CsAu₂AsSe₄ (I222) was studied in r2SCAN+rVV10, where its energy of formation equals -0.37 eV/atom. Within r2SCAN+rVV10, C₃H₄N₉O₃Rb (P-1) is found to have an energy of formation of -0.15 eV/atom. Within DFT (r2SCAN), silver selenate (I-42m) is found to have an energy of formation of -0.51 eV/atom. Measurements on Ag2SeO4 (Fddd) find a formation enthalpy of -420.5 kJ/mol (compiled standard enthalpy of formation). Within DFT (r2SCAN), Mg2NiAu (P4/mmm) is found to have an energy of formation of -0.33 eV/atom. NiGaCr₄Se₈ (F-43m) was studied in DFT (r2SCAN), where its energy of formation equals -0.76 eV/atom. NiGa₂GeO₆ (C2/c) was studied in r2SCAN+U, where its energy of formation equals -1.91 eV/atom. Within r2SCAN+U+rVV10, LiIn2VCl5 (Cmc21) is found to have an energy of formation of -1.38 eV/atom. LaRh3Sb2 (C2/m) was studied in DFT (r2SCAN), where its energy of formation equals -0.82 eV/atom. Within DFT (r2SCAN), Ga5Ge (Cmmm) is found to have an energy of formation of 0.20 eV/atom. TiRhGa (P6₃/mmc) was studied in DFT (r2SCAN), where its energy of formation equals -0.79 eV/atom. Ba2Zn3GaSn4 (P-4m2) was studied in DFT (r2SCAN), where its energy of formation equals -0.46 eV/atom. CoMnIO6 (P-31c) was studied in r2SCAN+U, where its energy of formation equals -1.06 eV/atom. Na₂HoYS₄ (P2/m) was studied in DFT (r2SCAN), where its energy of formation equals -2.15 eV/atom. Within DFT (r2SCAN), La2MgSnN (P4/mmm) is found to have an energy of formation of -0.98 eV/atom. Ba₂Ir₂In (Immm) was studied in DFT (r2SCAN), where its energy of formation equals -0.33 eV/atom. Within r2SCAN+U, Ba₅Fe₃F₁₉ (I4/m) is found to have an energy of formation of -3.54 eV/atom. Sr2Ca2Au3 (R-3m) was studied in DFT (r2SCAN), where its energy of formation equals -0.69 eV/atom. Within DFT (r2SCAN), Yb₄OCl₆ (P6₃mc) is found to have an energy of formation of -2.73 eV/atom. AlTiVO₆ (P4₂nm) was studied in DFT (r2SCAN), where its energy of formation equals -2.94 eV/atom. MgAu₅In₄ (P1) was studied in DFT (r2SCAN), where its energy of formation equals -0.27 eV/atom. Within DFT (r2SCAN), K₂EuP₄O₁₂ (I-4) is found to have an energy of formation of -2.58 eV/atom. Within DFT (r2SCAN), Sr₃Ta₂O₈ (C2/c) is found to have an energy of formation of -3.24 eV/atom. Zr₃Au₄ (I4/mmm) was studied in DFT (r2SCAN), where its energy of formation equals -0.62 eV/atom. Within DFT (r2SCAN), NiPtCuZn (F-43m) is found to have an energy of formation of -0.26 eV/atom.